Formula	Symmetry	Case	Functional	Remark	Result	lab value
CrAs2	Cmc21	(010) surface, 5.7 Å film	rSCAN	-	net spin moment 1.00 Bohr magnetons per atom	-
Zr2Ni3Sn2	R3m	(11-20) surface, 6.5 Å film	HISS	-	N(E) within ~0.2 eV of EF 0.496 states/eV per atom	-
Co2 Cu1 O1 Pd1	No. 123	-	DFT (r2SCAN)	doubtful: the cell isn't fully relaxed	N(E) within ~0.4 eV of EF 1.082 states/eV per atom; spin polarisation near the Fermi level -78.56 %; maximum local spin moment 1.695 μ_B; energy relative to the composition-weighted average of Pd3CuO and Co3CuO in their Pm-3m forms 32.71 meV atom⁻¹	-
Ge4 Si1 Sn1	No. 6	Va_{Sn}^{×} center (next to 4 Ge), simulation box of 24 atoms	hybrid DFT (HSE06)	-	N(E) within ~0.4 eV of EF 0.119 states/eV per atom	-
ordered Hf0.5Zr1.5N	No. 38	-	vdW-DF3-opt2	-	N(E) within ~0.4 eV of EF 0.508 states/eV per atom	-
Ca1 Mg1 O2	-	slab model of the (010) surface, ≈9 Å thick, Mg → Zn substitution at the outermost Mg sites	hybrid DFT (HSE06)	-	electron affinity (EA) 1.26 eV	-
kotulskite (PdTe)	P63/mmc	Ir substituting for Pd, 1 in 16	WC	-	N(E) within ~0.4 eV of EF 0.532 states/eV per atom	-
Ca1 Co1 F4	No. 88	-	DFT (PBEsol)	without LO-TO splitting	ω_max(Γ) 464 cm^-1	-
InGaAlSb3	P2	Tl substituting for In, 1 in 4	r2SCAN+D3(BJ)	-	energy of substitution 0.72 eV	-
Co3 Fe2	-	slab model of the (0001) surface, around 8 Å thick, {111} surface in the parent cubic setting	hybrid DFT (HSE06)	-	maximum local spin moment 3.248 μ_B	-
Ag1 Br1 Cl1	No. 8	-	HISS	-	N(E) within ~0.2 eV of EF 0.617 states/eV per atom; mean magnitude of the group velocity on the Fermi surface 3.846 10⁵ m/s	-
Ag1 Pt4 Te8	No. 119	P_{Te} center (4-fold site), 1 in every 16 substituted	DFT (r2SCAN)	-	a-axis length 7.962 Å; lattice constant c 11.26 Å; average of the 4 shortest interatomic distances from the doping site 2.460 Å; per-atom volume change ΔV/V0 -2.656 %	-
Ca6Sn2O	Fm-3m	-	SevenNet-l3i5+D3(BJ) (machine-learned potential)	-	formation energy from the elements -1.19 eV atom⁻¹	-
K6O2Se	P-31m	(11-20) surface, 3.4 Å film	DFT (r2SCAN)	-	surface energy per unit area 0.26 J m-2	-
Nb2 Pd1(101) surface	No. 140	9.9 Å slab	AM05	-	calculated band gap Eg 0.00 eV	-
chalcopyrite CdGeP2	I-42d	-	DFT (LDA)	-	average volume per atom 21.7 Å^3/atom	volume = 22.15 Å³/atom (diffraction)